{"compound": "Bi2Si2O7", "space_group": "C2/m", "system": "at 12 GPa", "method": "optB88-vdW", "volume [Å³ per atom]": 12.1}
{"compound": "ZrPdSn", "space_group": "P63mc", "method": "MS1", "volume [Å³ per atom]": 20.0, "measured": "ZrPdSn (F-43m): volume 21.05 Å³/atom (diffraction)"}
{"compound": "cubic Cu3AsSe4", "space_group": "P-43m, #215", "system": "at 0.5 GPa", "method": "r2SCAN meta-GGA", "volume [Å³ per atom]": 21.3}
{"compound": "A15 Ti3Au", "method": "PBEsol+SOC", "volume [Å³ per atom]": 16.0, "measured": "volume 16.54 Å³/atom (diffraction)"}